DFT results

Fe$_3$Pd$_4$ (space group C2/m, #12) by DFT (r2SCAN) -> calculated band gap 0.0 eV
NbAg$_3$ (space group P4/nmm, #129) by hybrid DFT (HSE06) -> calculated band gap 0.0 eV
C$_8$H$_6$Se$_2$ (space group P2$_1$/c, #14), 6 GPa by PBEsol+D3(BJ) -> calculated band gap 1.8 eV
Sr$_2$SbTaO$_6$ (space group R-3, #148), 6 GPa by DFT (r2SCAN) -> calculated band gap 1.6 eV
bismuth dioxide (space group P4$_2$/mnm, #136), Imma symmetry before relaxation by rSCAN -> calculated band gap 0.0 eV [experimental value: BiO2 (C2/c): band gap 2.0 eV (powder)]
C9H5N (space group P-1), -0.75% biaxial strain in the (001) plane by r²SCANh -> calculated band gap 3.6 eV
Pt2ZnGe2 (space group P-3m1) by DFT (r2SCAN) -> calculated band gap 0.0 eV
silver gallium selenide (space group P-4m2, #115) by hybrid DFT (HSE06) -> calculated band gap 0.9 eV [experimental value: AgGaSe2 (I-42d): band gap 1.83 eV (direct)]
Pt$_{10}$SnPb (space group Pmmm, #47) by HISS -> calculated band gap 0.0 eV
La2Au3Sn6 (space group I4mm) by DFT (PBEsol) -> calculated band gap 0.0 eV [experimental value: La2Au3Sn6 (La2Zn3Ge6 type, Cmcm): band gap 0 eV (a metal, no gap)]
C13H10N4Te5 (space group C2), -0.75% biaxial strain in the (010) plane by r²SCAN+D4+SOC -> calculated band gap 1.4 eV
In6N4PAs (space group P3m1), +2% biaxial strain in the (0001) plane by hybrid DFT (HSE06) -> calculated band gap 0.0 eV